compound; space group; functional; static relative permittivity; measured
lead feldspar (Al2PbSi2O8); No. 15; DFT-r2SCAN; 9.8; -
TiFe3Bi3SrO12; No. 146; r²SCAN+U and HSE06; 44.3; -
AlGa3Sb4; No. 215; r²SCAN and r²SCAN+rVV10; 14.8; -
Hf2Pd2GaSb; I-42d; DFT-r2SCAN; 21.9; -
IrIn2O6; No. 58; r²SCAN and HSE06; 21.3; -
ZnSr2Ge2O7; No. 113; DFT-r2SCAN; 9.2; static permittivity = 8.51 (polycrystal, microwave dielectric measurement)
Zn2VO7P; No. 8; DFT-r2SCAN; 15.0; -
indium(III) sulfide (In2S3); No. 109; r²SCAN and r²SCAN+rVV10; 7.4; In2S3 (I41/amd): static permittivity = 13.5
MoWSe4; No. 187; r²SCAN and r²SCAN+rVV10; 12.5; -
palladium bromide (PdBr2); No. 15; r²SCAN and r²SCAN+rVV10; 6.3; -
Bi2CuO4; P4/ncc; PBEsol+U; 22.4; static permittivity = 18 (single crystal, in the basal plane, parallel-plate capacitance)
Sr2VO7P; No. 8; DFT-r2SCAN; 7.7; -
BiCa2F; No. 14; r²SCAN and r²SCAN+rVV10; 18.9; -
B-tantala; -; DFT-r2SCAN; 32.2; Ta2O5 (phase not stated): static permittivity = 27 (293 K)
gamma-Hf(H2PO4)(PO4)·2H2O; -; r²SCAN and r²SCAN+rVV10; 6.8; -
BaHfS3; Pnma; DFT-r2SCAN; 48.5; -
Y5ScN6; C2/m; DFT-r2SCAN; 111.0; -
Ba2PdH4; Pnma; DFT-r2SCAN; 15.1; -
MgZnSn2As4; I-4; r²SCAN and r²SCAN+rVV10; 13.8; -
SnPtSe; No. 29; DFT-r2SCAN; 27.0; -
CoTaGe; No. 216; DFT-r2SCAN; 27.5; -
ScNi2BiO6; No. 146; r²SCAN+U and HSE06; 13.4; -
Y2CaF8; No. 42; DFT-r2SCAN; 8.2; -
orthorhombic scandium tungstate; -; DFT-r2SCAN; 7.5; -
MoSc2CaO6; No. 1; r²SCAN+U and HSE06; 16.3; -
O1-nickel dioxide; No. 164; r²SCAN+U and r²SCAN+U+rVV10; 12.8; -
glaserite-type V2TmK3O8; -; DFT-r2SCAN; 13.7; -
TlBr2; No. 52; r²SCAN and r²SCAN+rVV10; 11.0; -
calcium magnesium metasilicate (CaMgSi2O6); No. 15; DFT-r2SCAN; 6.6; static permittivity = 8.6 (diopside)
NbSeCl3; P2/c; r²SCAN and r²SCAN+rVV10; 6.7; -
Mo3Ca2O8; No. 2; r²SCAN+U and HSE06; 13.2; -
Mg2Ga2Se4S; P-3m1; r²SCAN and r²SCAN+rVV10; 10.8; -